Compound & Symmetry & Case & Functional & Remark & Result & observed \\
\hline
Cu2HgBr4 & I-42m & - & GFN1-xTB (tight binding) & - & bulk modulus 15 GPa & - \\
Li$_2$PbPBi & P4mm, #99 & - & MS2 & - & formation energy -0.15 eV per atom & - \\
vacancy-ordered double perovskite Cs$_2$PtI$_6$ & - & +1.2% isotropic strain within the (001) plane & GLLB-SC & - & calculated smallest direct gap 1.171 eV & unstrained Cs2PtI6 (Fm-3m): optical gap = 1.3 eV (powder, UV-vis-NIR with integrating sphere) \\
C15 ScNi$_2$ & - & applied [110]–[001] shear of +1.8% & PBEsol & - & calculated band gap 0.00 eV & - \\
rock-salt TaC & Fm-3m & - & PET-MAD-S 1.6 (machine-learned potential) & - & shear modulus (Hill average) 140.9 GPa; Young's modulus (Hill average) 357.1 GPa; elastic constant C11 619.8 GPa; elastic constant C12 73.62 GPa; elastic constant C44 87.43 GPa & shear modulus = 220 GPa (B1, 300 K), Young's modulus = 487 GPa (nanoindentation), C11 = 550 GPa (B1, single crystal, neutron data), C12 = 150 GPa (B1, single crystal, neutron data), C44 = 153 GPa (B1, single crystal, ultrasonics) \\
intermetallic MnFePtNi & Cmmm, #65 & under 3 GPa pressure & r2SCAN & - & net magnetic moment 1.69 μB per atom & - \\
intermetallic Co$_2$Pd & P$\bar{3}$m1, #164 & uniaxial strain ∥ [0001]: +1.5% & MEAM (force field) & - & energy relative to the unstrained cell 2.568 meV/atom; uniaxial stress, positive in tension 4.423 GPa & - \\
Pd3Cd3As2 & Pm & on the lattice of Pd3Cd3Sb2 & PBE & - & calculated band gap 0.00 eV & - \\
Ge2SSe & R-3m & - & PBEsol & - & elastic constant C44 72.88 GPa; Poisson's ratio (Hill average) 0.203; longitudinal speed of sound in a polycrystal 5.098 km/s; transverse speed of sound in a polycrystal 3.114 km/s; elastic Debye temperature 375.7 K & - \\
GeY$_2$O$_4$ & I4/mmm, #139 & - & LAK & - & calculated band gap 0.00 eV & - \\
CaH$_{12}$O$_6$I$_2$ & P321, #150 & - & SevenNet-l3i5 (machine-learned potential) & - & formation energy -1.13 eV per atom & - \\
GdOBr & P4/nmm, #129 & -2% isotropic strain within the (001) plane & PBE+D3(BJ) & - & lowest optical phonon at the zone centre (negative if imaginary) 83.47 cm⁻¹ & - \\
LiNiGa2 & Fm-3m & - & vdW-DF2 & - & volume 14.7 Å³ per atom & - \\
orthorhombic IrSi & - & - & PET-MAD-S 1.6 (machine-learned potential) & - & volume 14.4 Å³ per atom & volume = 13.99 Å³/atom (diffraction) \\
ScInCS & P3m1, #156 & - & LDA & doubtful & hole mass (harmonic mean over directions) 0.386 m_e & - \\
InGa2Al3As6 & Pm & +1.5% shear strain between [010] and [001] & PET-MAD-S 1.6+D3(BJ) (machine-learned potential) & - & energy relative to the unstrained cell 0.582 meV/atom; shear stress 0.516 GPa & - \\